First-principles data

## ZnIn<sub>3</sub>PTe<sub>4</sub> [P1]
HSE06 results
volume: 32 A^3/atom

## AgCuIn<sub>2</sub>S<sub>4</sub> [I-4], at p = 4 GPa
HSE06 results
calculated band gap: 1.4 eV

## Ge<sub>3</sub>Si<sub>11</sub> [R3m], +0.8% uniaxial strain parallel to [1-100]
HSE06 results
remark: without LO-TO splitting
top zone-centre optical mode: 510 cm-1

## ZnGa<sub>2</sub>SnAs<sub>4</sub> [I-42m]
r²SCAN results
hole effective mass (harmonic mean over directions): 0.091 m0

## La<sub>2</sub>PtGa<sub>3</sub> [Imm2]
BLYP results
DOS within ~0.2 eV of E<sub>F</sub>: 0.791 states/eV per atom

## τ-MnAl [P4/mmm]
SevenNet-l3i5 (machine-learned potential) results
lowest Γ-point phonon frequency excluding acoustic modes (imaginary reported as negative): 269.9 cm-1

## CdAlAsTe [R3m]
PBEsol+D3(BJ) results
remark: doubtful: the gap is so narrow that the bands may be inverted
hole effective mass (harmonic mean over directions): 0.124 m0

## Cu2ZnIn2Se3S2 [Cm]
r²SCAN results
⟨d⟩ from the Zn site to its 4 NNs: 2.437 angstrom

## PbLaO<sub>2</sub>F [P2<sub>1</sub>/m]
r²SCANh results
calculated band gap: 3.7 eV

## CaPbHf<sub>2</sub>O<sub>6</sub> [Imm2]
PBEsol results
formation enthalpy: -3.0 eV/atom

## CrGe [P2<sub>1</sub>3], (001) in-plane biaxial strain of +1%
rev-vdW-DF2+SOC results
DOS within ~0.2 eV of E<sub>F</sub>: 1.006 states/eV per atom
largest atomic spin magnetic moment: 1.031 μB
magnitude of the largest atomic orbital magnetic moment: 0.005 μB

## Mg<sub>6</sub>SSe<sub>2</sub>Te<sub>3</sub> [Pm]
PBEsol results
volume: 29 A^3/atom

## tetragonal Ag2CuTaTe4 [P-42m], at 6 GPa
r²SCAN results
a: 6.030 angstrom
cell length c: 5.741 angstrom
ρ<sub>calc</sub>: 7.721 g/cc
mean nearest-neighbor separation: 2.571 angstrom
d<sub>min</sub>(Te–first shell): 2.505 angstrom
d<sub>max</sub> from Te to its first coordination shell: 2.698 angstrom

## WPtAg [P4/nmm]
EAM (force field) results
remark: without LO-TO splitting
top zone-centre optical mode: 174 cm-1

## Pb<sub>3</sub>SnTe<sub>4</sub> [R-3m]
r²SCAN results
formation enthalpy: -0.4 eV/atom

## BaMgTe<sub>2</sub> [R-3m]
B3PW91 results
calculated lowest direct bandgap: 2.850 eV

## Sr<sub>2</sub>SeH<sub>2</sub> [I4/mmm]
r²SCAN results
ε<sub>s</sub>: 12

## AuMnSb [P4/nmm]
HSE06 results
remark: not the ground state
calculated band gap: 0.0 eV

## MgCoMn<sub>3</sub>O<sub>8</sub> [P6<sub>3</sub>mc]
PBEsol results
remark: not the ground state; doubtful: the gap is so narrow that the bands may be inverted
average electron effective mass: 3.09 m0

## NaCuC2 [P4/mmm], -1% biaxial strain in the (110) plane
PBEsol results
lowest Γ-point phonon frequency excluding acoustic modes (imaginary reported as negative): 93.98 cm-1

## 3R-WS<sub>2</sub>, +0.5% uniaxial strain parallel to [11-20]
r²SCAN+D3(BJ) results
strain energy: 0.312 meV per atom
applied uniaxial stress (σ > 0 for tension): 1.187 GPa

## rhombohedral BN, +2% uniaxial strain parallel to [11-20]
TASK results
calculated band gap: 5.5 eV
experiment: unstrained BN (3-layer polytype, R3m): optical gap 5.95 eV (8 K, micro-photoluminescence)

## KI2 [C2/m]
HSE06 results
formation enthalpy: -1.2 eV/atom

## ordered LaAl<sub>0.5</sub>Ga<sub>0.5</sub>O<sub>3</sub> [R-3]
PBEsol results
highest Γ-point phonon frequency of the simulation cell: 728.6 cm-1